compound  space group  system  functional  remark  maximum local spin moment [μ_B]  measured
orthorhombic manganese sulfate  Cmcm, #63  -  r²SCAN  -  4.610  ordered moment 4.8 μB (for Mn, at 4.2 K, by neutron diffraction, on a polycrystal)
orthorhombic YCr₂Fe₁₀  Immm, #71  -  PBE  -  2.380  -
CdMnTe2  Cm  -1.5% biaxial strain in the (001) plane  PBEsol0  -  4.411  -
cubic thallium manganese fluoride  Pm-3m, #221  -  PBE  -  4.538  ordered moment 4.9 μB (cubic perovskite, for Mn, 4.2 K, neutron diffraction)
rhombohedral YBiMn₂O₆  R3, #146  -  r²SCAN  -  4.430  -
rhombohedral BaSrLaRuO₆  R3, #146  -  AM05  -  1.875  -
orthorhombic VAsCl  Amm2, #38  -3% isotropic strain within the (100) plane  rVV10  doubtful  0.440  -
orthorhombic Fe₂OF₃  Cmcm, #63  +0.5% isotropic strain within the (001) plane  LDA+U  not the ground state  4.061  -
orthorhombic CoPbH₃  Cmcm, #63  -  LDA  doubtful  0.000  -
orthorhombic HfVO₄  Pmmn, #59  under 8 GPa pressure  PBEsol  -  1.073  -
orthorhombic V₂TlO₅  Pmn2₁, #31  -  PBE+U  -  1.010  -
orthorhombic Ag₂PtV₃O₈  Cmc2₁, #36  -  PBE+U  -  1.880  -